r²SCAN gives TiGeSi (F222) a volume per atom of 15 A^3/atom.
HSE06+BSE gives InCsO2 (R3m) a refractive index n at 589 nm with electron-hole interaction of 2.191.
PBEsol gives Co4NbTa3Ge4 (P-43m) (ε_[110] = +0.5%, uniaxial) a calculated bandgap energy of 1.2 eV.
PBEsol predicts that SrAg2Al (R-3m) has an in-plane ρ_0 × λ (⊥ c) of 8.889 10⁻¹⁶ Ω m², a ν_VRH of 0.284, a polycrystalline longitudinal sound velocity of 3.773 km/s, a transverse wave speed c_T in a polycrystalline solid of 2.073 km/s and a Debye characteristic temperature from elastic data of 238.7 K.
r2SCANh gives Zn3MgO4 (P-43m) a calculated smallest direct gap of 2.732 eV. In experiments on Zn3MgO4 (alloy, P63mc), the band gap is 3.83 eV (film, optical absorption).
GW (G₀W₀@PBEsol) gives ZnTe (F-43m) (under +4.5% shear between [110] and [001]) a calculated smallest direct gap of 1.964 eV. Measurements on unstrained ZnTe (cubic, F-43m) find a band gap of 2.25 eV (300 K).
HSE06 gives Pd2AgZn (P4/mmm) a Debye characteristic temperature from elastic data of 277.5 K.
r²SCAN predicts that Cu2Si (Fm-3m) has a density of states within about 0.2 eV of the Fermi energy of 0.355 states/eV per atom and a mean Fermi speed of 10.99 10⁵ m/s.
AM05 predicts that MgO (Fm-3m) (+3% shear strain between [001] and [110]) has an E_strained − E_unstrained of 3.847 meV atom⁻¹ and a shear stress component of 4.378 GPa.
r²SCAN predicts that GaO (Imm2) (ε_[010] = +0.5%, uniaxial) has an E_strained − E_unstrained of 0.115 meV atom⁻¹ and a tension-positive uniaxial stress of 0.460 GPa.
PBEsol predicts that Nb5Re (P4/mmm) has a volume per atom of 17 A^3/atom.
PBEsol gives Zn2Ca2Eu (Cmmm) a net magnetization of 1.5 Bohr magnetons per atom.
PBEsol gives Hf4GeC2P (P-6m2) a bulk resistivity at room temperature of 26 μΩ-cm.
LDA predicts that TiZnSi (Cmcm) has a ΔE_f of -0.4 eV atom⁻¹.
r2SCAN+rVV10 predicts that PbClI (P3m1) (lattice fixed to that of CaClI) has a frequency of the lowest Γ-point optical mode (negative values denote imaginary frequencies) of 71.02 cm⁻¹.
PBEsol+DMFT predicts that CoV (Pm-3m) has a largest long-lived d-shell local moment in the paramagnetic state of 0.748 Bohr magnetons, a max. d-shell μ_inst of 1.959 Bohr magnetons and a mass enhancement m*/m of 2.061.
Tersoff (force field) gives Si5C3 (R3m) (ε_[0001] = +2%, uniaxial) a volume per atom of 12 A^3/atom.
WC predicts that MnZnCl2 (C2/m) (on the lattice of MnHgCl2) has a maximum site-projected spin moment of 4.266 Bohr magnetons.
HSE06 predicts that BiTlNa2Br6 (R3) has a calculated bandgap energy of 3.7 eV.
r²SCAN gives ZrIrCoAl (F-43m) (-1.2% biaxial strain in the (001) plane) a density of states within about 0.2 eV of the Fermi energy of 0.260 states/eV per atom, a mean Fermi speed of 4.789 10⁵ m/s, a spin polarization around the Fermi energy of 99.91 %, a maximum site-projected spin moment of 1.304 Bohr magnetons, an E_strained − E_unstrained of 3.792 meV atom⁻¹ and a mean biaxial stress (tension positive) of -3.298 GPa.
PBEsol predicts that CuMg3S3Se (Cm) has a density of states within about 0.2 eV of the Fermi energy of 0.509 states/eV per atom, a VRH shear modulus G of 11.30 GPa, a Young's modulus E in the Hill approximation of 31.88 GPa, a ν_VRH of 0.411, a polycrystalline longitudinal sound velocity of 5.032 km/s and a transverse wave speed c_T in a polycrystalline solid of 1.957 km/s.
r²SCAN gives Y2La2O4TeSe (Amm2) ((001) in-plane biaxial strain of -2%) a volume per atom of 19 A^3/atom.
HISS predicts that Ni3YSi2 (Cmmm) has a density of states within about 0.2 eV of the Fermi energy of 0.402 states/eV per atom.
HSE06 predicts that Sc2Te2Se (Cc) (under +4.5% shear between [010] and [001]) has a calculated smallest direct gap of 1.335 eV, an E_strained − E_unstrained of 6.457 meV atom⁻¹ and a shear stress component of 1.623 GPa.
HISS predicts that ReSSe (F-43m) has a calculated bandgap energy of 1.3 eV. Experimentally, ReSSe (alloy, P-1) has an optical gap of 1.39 eV (exciton peak in optical absorption).
r2SCANh predicts that Cd2Hg3Se5 (R3m) has a calculated bandgap energy of 0.3 eV.
r2SCAN+D4+SOC predicts that BiSb3SeTe5 (Pm) has a ΔE_f of -0.2 eV atom⁻¹.
PBEsol gives Ga2BP3 (Imm2) (remark: without LO-TO splitting) a highest-frequency Γ mode without LO–TO splitting of 697 cm⁻¹.
v2-sregTM gives ZnRh3Ag2 (P4/mmm) (lattice fixed to that of Ag2Cu3Zn) a net magnetization of 0.2 Bohr magnetons per atom.
Stillinger-Weber (force field) predicts that CdHgSe2 (Cm) has a frequency of the lowest Γ-point optical mode (negative values denote imaginary frequencies) of 53.23 cm⁻¹.
HSE06 predicts that Nb2ScB4 (Immm) has a calculated bandgap energy of 0.0 eV.
PBEsol gives Sn2CdPbSe4 (P2/m) a ΔE_f of -0.5 eV atom⁻¹.